[PET-MAD-S 1.6 (machine-learned potential)] hexagonal ZrHfCGe (space group P-6m2, no. 187), neutral hafnium-site vacancy, 32-atom supercell, elemental reference states: defect formation energy = 4.62 eV
[BLYP] trigonal Sn2FeNb6 (space group P31m, no. 157), cadmium incorporated on the tin sublattice, 1 of 6 replaced (remark: doubtful: it includes the strain energy of another functional's geometry): substitutional energy = 0.98 eV
[DFT-r2SCAN] (0001) hexagonal PdPt3 surface (space group P6_3/mmc, no. 194), film 7.0 angstroms in thickness: computed bandgap energy = 0.00 eV
[DFT-r2SCAN] hexagonal Ni3HfGe2 (space group P6_3/mmc, no. 194): formation energy = -0.47 eV per atom
[MS-PBEl] Zr2BTe (space group P63/mmc), neutral B vacancy, 32-atom cell: electronic DOS in a window of about ±0.4 eV centered on the Fermi energy = 0.424 states/eV per atom
[HSE12] Sc3SiSe (space group P21/m), (001) surface, 15.1 Å film: electronic DOS in a window of about ±0.2 eV centered on the Fermi energy = 0.262 states/eV per atom
[EAM (force field)] (10-11) rhombohedral Mo5Ta2 surface (space group R-3m, no. 166), film 3.8 angstroms in thickness: surface energy = 2.72 J m-2
[DFT-PBEsol] La2Rh2Pd, (100) film, about 9 Å thick (on the ordered crystal's own axes), with Lu for the outermost La: electronic DOS in a window of about ±0.2 eV centered on the Fermi energy = 0.777 states/eV per atom
[DFT-PBEsol] tetragonal U2O2Te (space group I4/mmm, no. 139) (remark: doubtful): electronic DOS in a window of about ±0.4 eV centered on the Fermi energy = 1.833 states/eV per atom, spin polarization near EF = 89.88 %
[WC] YZr3Al8 (space group P3m1), neutral Al vacancy (site 2 of 4), 36-atom cell, from the pure elements (remark: doubtful: it includes the strain energy of another functional's geometry): defect formation energy = 2.55 eV
[DFT-HSE06] (100) monoclinic Sr2GeO4 surface (space group P2_1/m, no. 11), film 10.8 angstroms in thickness: EA = 2.05 eV
[GAM] hexagonal In2Pt4HfSc (space group P-6m2, no. 187), neutral hafnium-site vacancy, supercell of 32 atoms: electronic DOS in a window of about ±0.4 eV centered on the Fermi energy = 0.550 states/eV per atom
[vdW-DF2] cubic Co4ZrMg (space group F-43m, no. 216), neutral zirconium on the cobalt site, 24-atom supercell, elemental reference states (remark: doubtful: it includes the strain energy of another functional's geometry): defect formation energy = 1.89 eV
[MACE-MPA-0 (machine-learned potential)] tetragonal TaCuAg2Te4 (space group P-42m, no. 111), cadmium incorporated on the copper sublattice, 1 of 4 replaced: substitutional energy = 0.01 eV
[optB88-vdW] monoclinic Mo3W2S5Se5 (space group Cm, no. 8) (remark: doubtful): conduction-band effective mass = 0.72 m_e
[DFT-r2SCAN] tetragonal Tl6SI4 (space group P4/mnc, no. 128): unit-cell edge length a = 9.314 Å, unit-cell edge length c = 9.850 Å [measured: a = 9.176, c = 9.588 Å (293 K, diffraction)]
[DFT-PBEsol] hexagonal Pd5Ba (space group P6/mmm, no. 191), silver incorporated on the palladium sublattice (6-fold site), 1 of 30 replaced: substitutional energy = 0.04 eV
[r2SCAN-L] FeSi (space group Pm-3m), Bi substituting for Si, 1 in 16 (remark: doubtful: the average over energy may be far from the value at the Fermi level itself, and can even change the other way): electronic DOS in a window of about ±0.4 eV centered on the Fermi energy = 0.670 states/eV per atom
[r2SCAN+D3(BJ)] (100) tetragonal IrCs2FCl5 surface (space group I4mm, no. 107), film 3.6 angstroms in thickness: total magnetic moment per atom = 0.11 μB per atom
[r2SCAN+D3(BJ)-ATM] orthorhombic MgSi2O5 (space group Cmcm, no. 63): mean atomic volume = 9.4 Å^3/atom
[HLE17] RbK2H2F (space group I4/mmm), (110) surface, 11.2 Å film: EA = 0.84 eV
[DFT-r2SCAN] PtLaI, sulfur incorporated on the iodine sublattice in a sheet, 1 of 8 replaced (remark: doubtful): work function φ = 4.87 eV
[r2SCAN+D4] (010) monoclinic ZnHgMgTe3 surface (space group Cm, no. 8), film 8.9 angstroms in thickness: EA = 3.59 eV
[HISS] (001) monoclinic Au4Y surface (space group C2/m, no. 12), film 9.4 angstroms in thickness: computed bandgap energy = 0.00 eV
[DFT-HSE06] cubic CaSiO3 perovskite, boron incorporated on the silicon sublattice, 1 of 8 replaced: computed max. energy gap near EF = 5.461 eV, computed E_LUMO − E_HOMO = 0.000 eV
[DFT-r2SCAN] (110) tetragonal Ti2ZrC3 surface (space group I4/mmm, no. 139), film 6.7 angstroms in thickness: work function φ = 4.04 eV
[GW (G0W0@r2SCAN)] CuBC4N4 (space group P-43m), Ta substituting for Cu, 1 in 4: computed E_LUMO − E_HOMO = 1.900 eV
[DFT-HSE06] orthorhombic TcSrO3 (space group Imma, no. 74), neutral strontium-site vacancy, supercell of 30 atoms: electronic DOS in a window of about ±0.4 eV centered on the Fermi energy = 0.493 states/eV per atom
[PET-OMAD-S (machine-learned potential)] L12 SnNi3 (space group Pm-3m, no. 221), calcium incorporated on the tin sublattice, 1 of 8 replaced: substitutional energy = 1.63 eV
[PET-OMat-S (machine-learned potential)] orthorhombic SnPt6Sc8Ge (space group Fmm2, no. 42): maximum zone-centre vibrational frequency of the computational cell = 270.2 cm⁻¹, energy relative to the composition-weighted average of Sc4Pt3Ge and Sc4Pt3Sn in their Pmm2 forms = 7.392 meV/atom
[DFT-PBEsol] L21 AlCo2Mn, lead incorporated on the manganese sublattice, 1 of 8 replaced: unit-cell edge length a = 5.684 Å, mean dopant–neighbour distance over the 8 closest atoms = 2.545 Å, change in cell volume per atom = 3.194 %
[PBEsol+DMFT] cubic SnFeNbLi (space group F-43m, no. 216): computed bandgap energy = 0.60 eV